Calculated properties

PBE0 predicts that tetragonal Ba₂BiTaO₆ in I4/m, no. 87 has a calculated band gap of 4.4 eV. In the lab, Ba2BiTaO6 (R-3) shows a band gap of 3.2 eV (film, 40 nm, optical absorption). HSE06@PBE predicts that trigonal ordered ZnS₀.₅Te₀.₅ in P3m1, no. 156 (-2.25% [11̄00] uniaxial strain, lateral dimensions fixed) has a calculated band gap of 1.0 eV. In the lab, unstrained ZnS0.5Te0.5 (alloy) shows a band gap of 2.36 eV.